We ran rSCAN on cadmoselite (CdSe) (under 1 GPa pressure) and found that its mean atomic volume is 28.2 Å³ per atom. As measured, CdSe (P63mc) at ambient pressure has a volume of 28.05 Å³/atom (diffraction). When zinc blende GaAs (F-43m) (+1.5% biaxial strain parallel to (001)) is calculated with GGA-PBEsol (remark: doubtful), the average in-plane stress (tensile positive) is 1.496 GPa. When monoclinic Na2In2SeS3 (Cm) is calculated with GGA-PBEsol, the orientationally averaged effective hole mass (harmonic average) is 0.751 m₀, the VRH shear modulus G is 29.11 GPa, the E_VRH is 72.76 GPa, the highest zone-center phonon frequency of the computed cell is 270.9 1/cm, the mixing energy relative to NaInS2 and NaInSe2 in the R-3m structure is 6.510 meV atom⁻¹ and the polycrystalline Poisson's ratio ν (Hill average) is 0.250. We ran GGA-PBE on Li3Sb (Fm-3m) and found that its calculated electronic band gap is 0.72 eV. When Li3Sb (Fm-3m) is measured, the band gap is 1.25 eV (β). When L21 ScCu2Ga is calculated with r²SCAN, the mean atomic volume is 14.5 Å³ per atom. As measured, it has a volume of 14.59 Å³/atom (diffraction). We ran GGA-PBEsol on Heusler TiAu2In and found that its bulk modulus B is 144 GPa. We ran GGA-PBE on B2 MgAu (Pm-3m) and found that its mean atomic volume is 18.1 Å³ per atom. Measurements on it find a volume of 17.48 Å³/atom (diffraction). When tetragonal Nb4CN2 (I4/mmm) is calculated with LDA, the calculated electronic band gap is 0.00 eV. We ran r²SCAN on face-centered cubic Pd and found that its bulk resistivity at room temperature is 9.7 micro-ohm cm. As measured, it has a resistivity of 10.8 μΩ cm (293 K). We ran PET-MAD-S 1.6 (machine-learned potential) on hexagonal TaW2N3 (P-6m2) and found that its bulk modulus B is 305 GPa. When hexagonal ordered Ta0.5Nb0.5C (P-6m2) is calculated with GGA-PBE, the D(E) averaged from about 0.2 eV below to about 0.2 eV above E_F is 0.807 states/eV per atom and the mean magnitude of the group velocity on the Fermi surface is 3.403 10⁵ m/s. We ran WC on CuZnN (F-43m) and found that its mean atomic volume is 10.8 Å³ per atom.